First-principles data

| Compound | Symmetry | Case | expt. | Theory | Remark | Computed band gap [eV] |
|---|---|---|---|---|---|---|
| CsGeB3O7 | Pna21 | based on the r2SCAN crystal structure | band gap = 5.76 eV | PBEsol-1/2 | - | 6.91 |
| inverse spinel cobalt gallate | Imma | structure from r2SCAN with a Hubbard U correction | CoGa2O4 (spinel, Fd-3m): optical gap = 3.55 eV (single crystal, pseudo-direct, optical absorption) | G0W0@r2SCAN+U | - | 2.69 |
| cotunnite-type SnCl2 | Pnma | - | band gap = 3.9 eV (300 K, diffuse reflectance) | revPBE | it relaxed far from the starting structure | 2.92 |
| ilmenite FeTiO3 | R-3 | on the r2SCAN+U structure | - | G0W0@HSE06 with spin-orbit coupling | - | 2.49 |
| alpha-Cs3Sb2Cl9 | P321 | on the r2SCAN+rVV10 structure | optical gap = 2.86 eV (single crystal, 295 K, UV-vis absorption edge) | G0W0@r2SCAN, plus r2SCAN's shift by spin-orbit coupling | - | 3.64 |
| SnGeS3 | P21/c | r2SCAN+rVV10 optimized structure | band gap = 2.23 eV | r2SCANh | - | 2.19 |
| VAgK2S4 | Fddd | r2SCAN+rVV10 optimized structure | - | B3LYP | - | 2.69 |
| pyrite-type ruthenium diselenide | - | based on the r2SCAN crystal structure | band gap = 0.9 eV | LC-ωPBE | - | 5.87 |
| vanadium(III) oxide chloride | Pmmn | geometry from r2SCAN+U with rVV10 dispersion | optical gap = 2.1 eV (roughly, at an unstated temperature, by optical absorption, on thin flakes) | LAK | - | 1.14 |
| Ga4Pb4GeS12 | P-421c | based on the r2SCAN crystal structure | band gap = 2.28 eV (optical absorption edge) | HSE | - | 3.13 |
| Bi2Ba3TeO9 | P-3c1 | - | - | LDA | - | 2.11 |
| rock-salt silver(I) bromide | Fm-3m | - | band gap = 2.69 eV (an indirect gap, at 4.2 K, by optical absorption, on a pure crystal) | LDA | - | 0.38 |
| K2ZnSn2Se6 | P4/ncc | - | K2ZnSn2Se6 (tetragonal): band gap = 1.71 eV | HSE06+D3 | - | 2.53 |
| CABB double perovskite | - | r2SCAN+rVV10 optimized structure | band gap = 1.96 eV (indirect) | LC-ωPBE | - | 6.42 |
| strontium copper oxychloride | I4/mmm | - | optical gap = 2.0 eV (roughly, at the peak of the charge-transfer exciton, at an unstated temperature, from the optical absorption spectrum) | HSEsol | - | 2.65 |
| nickel monoxide | Fm-3m | - | band gap = 3.8 eV (rocksalt, reflectance) | HSE06+D3 | D3 may have made this false | 4.59 |